First-principles data

[rev-vdW-DF2] W2TaSnS8 in P-6m2: density of states within about 0.4 eV of the Fermi level = 0.242 states/eV per atom
[PBEsol] CuSO₄ in Pmn2₁, No. 31: density of states within about 0.4 eV of the Fermi level = 0.365 states/eV per atom, spin polarisation near the Fermi level = -29.56 %, largest spin moment on one atom = 0.370 μB [experiment: CuSO4 (Pnma): ordered moment = 1 μB (powder, for Cu, neutron diffraction)]